First-principles data

r2SCAN+rVV10 run on UO₃ (uranium(VI) oxide) (Cmmm, #65) finished: volume = 21.8 Å³ per atom [experiment: UO3 (Pm-3m): volume = 18.06 Å³/atom (diffraction)]
HSE06 run on MgCuAs (P4/nmm) finished: volume = 16.6 Å³ per atom [experiment: volume = 16.31 Å³/atom (diffraction)]
r2SCAN run on CoP₂ (cobalt diphosphide) (P2₁/c, #14) finished: volume = 12.9 Å³ per atom
r2SCAN run on Ag₂BiCs (R-3m, #166) finished: volume = 35.9 Å³ per atom
r2SCAN run on BaCdSn (P-62m) finished: volume = 32.5 Å³ per atom
r2SCAN run on Li₂MnP₂ (I-42d, #122) finished: volume = 18.4 Å³ per atom
r2SCAN run on Hg₂MoO₈Te₂ (P-1, #2) finished: volume = 18.9 Å³ per atom
r2SCAN run on O₇Rb₂Si₃ (R-3m, #166) finished: volume = 12.2 Å³ per atom
r2SCAN+rVV10 run on Zr2CN (P4/mmm) finished: volume = 12.5 Å³ per atom
r2SCAN run on chalcopyrite CaGeN₂ finished: volume = 13.1 Å³ per atom
r2SCAN+rVV10 run on F₁₂P₂Se₃Tl₂ (P1, #1) finished: volume = 17.6 Å³ per atom
HSE06 run on Ag₂Se (silver selenide) (P4/nmm, #129) finished: volume = 26.5 Å³ per atom [experiment: Ag2Se (P212121): volume = 19.80 Å³/atom (diffraction)]
r2SCAN run on BBaIr (Cmce, #64) finished: volume = 21.9 Å³ per atom
r2SCAN run on OPTcTh (P4/nmm, #129) finished: volume = 16.5 Å³ per atom
r2SCAN run on Al₂GaIr₄Mg (P4/mmm, #123) finished: volume = 13.8 Å³ per atom
r2SCAN run on Ba₂O₆TlV (Fm-3m, #225) finished: volume = 14.0 Å³ per atom
r2SCAN run on ZrGa5 (Cmmm) finished: volume = 17.3 Å³ per atom
r2SCAN run on Li₄S₂SeZn (I-4m2, #119) finished: volume = 17.2 Å³ per atom
optB86b-vdW run on O₃SbTl (R-3, #148) finished: volume = 17.8 Å³ per atom [experiment: O3SbTl (P6322): volume = 17.40 Å³/atom (diffraction)]
r2SCAN+rVV10 run on Ca(SCN)₂ (calcium thiocyanate) (Immm, #71) finished: volume = 18.5 Å³ per atom [experiment: Ca(SCN)2 (C2/c): volume = 17.37 Å³/atom (diffraction)]
r2SCAN run on MoP₂Zr₂ (P4/mbm, #127) finished: volume = 16.4 Å³ per atom
HSE06 run on AgAuSe (Fmmm, #69) finished: volume = 41.2 Å³ per atom
r2SCAN run on F₆K₂LiTl (Fm-3m, #225) finished: volume = 14.5 Å³ per atom
r2SCAN+rVV10 run on NaLiZnBr4 (I-4) finished: volume = 27.1 Å³ per atom